Computed values

r²SCAN gives Hg1 Te2 Ti1 (#194) a V/N of 29.7 Å3/atom.

r²SCAN gives Li1 Mg2 Si1 (#225) a V/N of 17.8 Å3/atom.

r²SCAN gives K2HfF6 (P-3m1) a V/N of 15.6 Å3/atom.

r²SCAN predicts that Na2 S3 Zr1 (#12) has a V/N of 21.0 Å3/atom.

r²SCAN predicts that As1 Ni1 Si1 Zr1 (#129) has a V/N of 15.6 Å3/atom.

r²SCAN predicts that Bi2 Ca1 Ce1 O6 (#2) has a V/N of 16.1 Å3/atom.

r²SCAN+rVV10 predicts that Cs3 Ga1 Se3 (#14) has a V/N of 37.0 Å3/atom.

r²SCAN+rVV10 predicts that Nb1 O5 V1 (#62) has a V/N of 16.4 Å3/atom.

r²SCAN+rVV10 gives K1 Mg1 P1 (#129) a V/N of 24.6 Å3/atom.

PBE gives La2 Tl1 (#139) a V/N of 35.0 Å3/atom.

r²SCAN predicts that Cd1 Dy2 Pd2 (#127) has a V/N of 21.7 Å3/atom.

r²SCAN gives hexagonal perovskite Ba$_5$Nb$_4$O$_{15}$ a V/N of 14.4 Å3/atom. As measured, it has a volume of 14.28 Å³/atom (298 K, diffraction).

r²SCAN+rVV10 gives Cu1 H2 K1 O2 (#14) a V/N of 13.0 Å3/atom.

r²SCAN predicts that P1 Pd1 Zn1 (#62) has a V/N of 18.8 Å3/atom.

r²SCAN+rVV10 gives La3 S3 Sb1 (#161) a V/N of 25.9 Å3/atom.

r²SCAN predicts that rhombohedral As$_2$Te$_3$ has a V/N of 29.6 Å3/atom. Experiment gives As2Te3 (C2/m) a volume of 28.35 Å³/atom (300 K, diffraction).

r²SCAN predicts that Ni2RhPt2 (P4/m) has a V/N of 13.3 Å3/atom.

r²SCAN gives Y2O2S (Amm2) a V/N of 17.7 Å3/atom.

r²SCAN gives TlHfTe2 (P3m1) a V/N of 33.4 Å3/atom.

rev-vdW-DF2 predicts that berndtite (SnS$_2$) (#164) has a V/N of 23.1 Å3/atom.

r²SCAN gives Ac2 As1 Rh1 Si1 (#129) a V/N of 27.7 Å3/atom.

r²SCAN gives Al1 Ir7 (#65) a V/N of 14.1 Å3/atom.

r²SCAN+rVV10 gives CsLuSe2 (P63/mmc) a V/N of 30.7 Å3/atom.

PBE gives Si1 Th3 (#221) a V/N of 27.4 Å3/atom.

r²SCAN gives Ac2 As1 Ru1 Si1 (#129) a V/N of 27.8 Å3/atom.

r²SCAN predicts that Co4 Ge2 Si2 Y3 (#139) has a V/N of 16.6 Å3/atom.

r²SCAN predicts that Cu3 S4 Sc1 Zn1 (#1) (ISPIN = 1) has a V/N of 17.5 Å3/atom.

r²SCAN predicts that Cs3 H4 Mg1 O4 P3 (#4) has a V/N of 21.4 Å3/atom.

r²SCAN predicts that Br2 Cd2 F5 Rb3 (#139) has a V/N of 21.7 Å3/atom.

r²SCAN+rVV10 predicts that Au1 N1 Te1 Th1 (#129) has a V/N of 21.5 Å3/atom.

r²SCAN predicts that cubic CaIn$_2$S$_4$ has a V/N of 24.8 Å3/atom. Experimentally, CaIn2S4 (Fd-3m) has a volume of 22.33 Å³/atom (diffraction).

r²SCAN+D4 predicts that Se1 Te1 Ti1 (#156) has a V/N of 25.6 Å3/atom.